First-principles data

With HSE03, we obtain for rhombohedral copper antimony diselenide (R-3m, no. 166) a computed energy gap of 0.0 eV. Measurements on CuSbSe2 (orthorhombic, Pnma) find an optical gap of 1.05 eV (single crystal, solvothermally grown). With HSE06, we obtain for monoclinic BiSb3SeTe5 (Cm, no. 8) ((100) plane strained biaxially by -4.5%, remaining dimensions unchanged) a computed energy gap of 0.0 eV. Calculations on Sn2PbZrO6 (Fm-3m) with HSE06@PBE yield a computed energy gap of 2.9 eV. With PBE0@PBE, we obtain for tetragonal Sn2BiNaO6 (P4mm, no. 99) a computed energy gap of 3.8 eV. Calculations on alpha-gallium orthophosphate (P3_121, no. 152) (+2.4% isotropic strain within the (0001) plane) with PBE yield a computed energy gap of 4.3 eV. In experiments on unstrained GaPO4 (P3121), the band gap is 7.1 eV. With PBE, we obtain for AgAl3 (P4/mmm) (on the lattice of CoAl3) a computed energy gap of 0.0 eV. With PBE0@PBE, we obtain for trigonal Zn3HgSe4 (P3m1, no. 156) (constrained to the HgZn3S4 lattice) a computed energy gap of 2.3 eV. With PBEsol, we obtain for Ruddlesden–Popper TiLaKO4 a computed energy gap of 2.4 eV. Experiment gives it a band gap of 4.09 eV (powder). Calculations on rhombohedral AlInO3 (R3m, no. 160) with GW (G₀W₀@PBE) yield a computed energy gap of 1.7 eV. With PBE, we obtain for tetragonal TaZrN2 (P4/mmm, no. 123) a computed energy gap of 0.0 eV. Calculations on trigonal In2Ge2O5 (P-3m1, no. 164) with r2SCAN yield a computed energy gap of 0.5 eV. Calculations on tetragonal In6P3As2Sb (P-4m2, no. 115) (+4.5% shear, axes [100] and [001]) with PBEsol (remark: doubtful: the gap is so narrow that the bands may be crossed or inverted) yield a computed energy gap of 0.0 eV. Calculations on tetragonal Hf2CaSrO6 (I-42m, no. 121) with PBEsol yield a computed energy gap of 4.2 eV. Calculations on orthorhombic hafnia (Pca2_1, no. 29) with GW (G₀W₀@PBE) yield a computed energy gap of 5.9 eV. When HfO2 (phase not stated) is measured, the band gap is 5.9 eV. Calculations on orthorhombic Zn3CdTe4 (Amm2, no. 38) with HSE06@PBE yield a computed energy gap of 1.6 eV. Calculations on WMo2N3 (P-3m1) (+3% biaxial strain in the (0001) plane) with LDA yield a computed energy gap of 0.0 eV. Calculations on triclinic In2Li2SiGe3O12 (P1, no. 1) with PBE0 yield a computed energy gap of 5.1 eV. Calculations on Ga3P2As (P3m1) with optB88-vdW yield a computed energy gap of 1.2 eV. Calculations on VTaO4 (I41md) with HSE06 yield a computed energy gap of 2.8 eV. With HSE06, we obtain for trigonal InSc2Y3Sb6 (P3m1, no. 156) a computed energy gap of 0.0 eV. With vdW-DF-C09, we obtain for rhombohedral HfAl2SrO6 (R32, no. 155) a computed energy gap of 3.8 eV. With HSE06@PBE, we obtain for Ge2SiN4 (P21/m) (+1% uniaxial strain along [100]) a computed energy gap of 4.2 eV. With PBE, we obtain for Ca2Mg4AsBi3 (Cm) (-2.4% uniaxial strain along [001]) a computed energy gap of 0.4 eV. Calculations on trigonal GaCaSiH (P3m1, no. 156) with HSE06 yield a computed energy gap of 0.8 eV. Calculations on trigonal GaInAsSb (P3m1, no. 156) (constrained to the InAlAsSb lattice) with B3LYP yield a computed energy gap of 0.5 eV. With HSE06@PBE, we obtain for tetragonal Sn2GeSiO8 (I-4, no. 82) a computed energy gap of 3.0 eV. Calculations on triclinic Ge2BiSbTe5 (P1, no. 1) with LDA (remark: doubtful: the gap is so narrow that the bands may be crossed or inverted) yield a computed energy gap of 0.1 eV. Calculations on tetragonal Te3SeO12 (P4/m, no. 83) (at p = 10 GPa) with PBEsol (remark: doubtful: the gap is so narrow that the bands may be crossed or inverted) yield a computed energy gap of 0.0 eV. Calculations on trigonal PtW3S2Se6 (P3m1, no. 156) with PBE yield a computed energy gap of 0.0 eV. With PBE, we obtain for ZrHf2TiS8 (C222) a computed energy gap of 0.2 eV. Calculations on zinc-blende ZnS (F-43m) with PBEsol0 yield a computed energy gap of 3.8 eV. In experiments on it, the band gap is 3.8 eV (sphalerite, p-type). Calculations on monoclinic SnHfS4 (P2/m, no. 10) ((100) plane strained biaxially by +3%, remaining dimensions unchanged) with LDA yield a computed energy gap of 0.0 eV.